Calculated properties

ferroelectric lithium tantalate (space group R3c, No. 161) | PET-OMat-S (machine-learned potential) | mean atomic volume: 10.8 A^3/atom [lab value: volume = 10.57 Å³/atom (293 K, diffraction)]
AlGa3InScN6 (space group Cm, No. 8) | DFT (PBEsol) | mean atomic volume: 12.3 A^3/atom
lanthanum yttrium oxide (space group P3m1, No. 156) | CHGNet 0.3.0 (machine-learned potential) | mean atomic volume: 15.3 A^3/atom
RuIr (space group R-3m) | PET-MAD-S 1.6 (machine-learned potential) | mean atomic volume: 13.9 A^3/atom
AlGaO3 (space group Cm, No. 8) | r2SCAN+rVV10 | mean atomic volume: 9.9 A^3/atom
GaCrS2Br2 (space group Pmm2, No. 25) | DFT-LDA | mean atomic volume: 21.6 A^3/atom
Sn2GeSiO8 (space group C2, No. 5) | MACE-MPA-0 (machine-learned potential) | mean atomic volume: 18.2 A^3/atom
Al5GaAs6 (space group Pmm2, No. 25) | SevenNet-l3i5 (machine-learned potential) | mean atomic volume: 23.7 A^3/atom
GeSn4SiN8 (space group Pm, No. 6) | MACE-MPA-0 (machine-learned potential) | mean atomic volume: 15.1 A^3/atom
GaK3Cl6 (space group Fm-3m, No. 225) | PET-OMat-S (machine-learned potential) | mean atomic volume: 30.6 A^3/atom
Cd3HgTe4 (space group P-43m) | PET-OMAD-S (machine-learned potential) | mean atomic volume: 34.4 A^3/atom
HfZrN2Br2 (space group Pmm2) | MACE-MPA-0+D3(BJ) (machine-learned potential) | mean atomic volume: 20.8 A^3/atom
Tl3TaS2Se2 (space group Fmm2) | MACE-MPA-0 (machine-learned potential) | mean atomic volume: 30.7 A^3/atom
SnTiAs2Te2 (space group Imm2, No. 44) | PET-OMAD-S (machine-learned potential) | mean atomic volume: 22.8 A^3/atom
Sn3PbO4 (space group P4mm, No. 99) | PBE+D3(BJ) | mean atomic volume: 18.2 A^3/atom
NiCe2Si3 (space group P-6m2, No. 187) | DFT (PBEsol) | mean atomic volume: 18.5 A^3/atom
orthorhombic Sb2Se3 (space group Pnma) | PET-OMat-S+D3(BJ) (machine-learned potential) | mean atomic volume: 26.4 A^3/atom [lab value: volume = 27.09 Å³/atom (diffraction)]
yttrium cobaltite (space group R-3c, No. 167) | CHGNet 0.3.0 (machine-learned potential) | mean atomic volume: 10.7 A^3/atom
Ba4ICl7 (space group Pm, No. 6) | r2SCAN meta-GGA | mean atomic volume: 31.1 A^3/atom
Cd2MgTe3 (space group Cm, No. 8) | DFT (PBEsol) (remark: doubtful: it relaxed to a cell whose proportions differ from the given one's by over 8%) | mean atomic volume: 33.9 A^3/atom
PbSiGe2 (space group P-4m2, No. 115) | DFT-LDA | mean atomic volume: 25.6 A^3/atom
Ba2SrCaTi4O12 (space group I4/mmm) | BLYP | mean atomic volume: 12.8 A^3/atom
Cu3Pt2NiIr3 (space group P31m, No. 157) | PET-OMat-S (machine-learned potential) | mean atomic volume: 13.7 A^3/atom
Pb4Se3S (space group Pm-3m, No. 221) | DFT (PBE) | mean atomic volume: 29.7 A^3/atom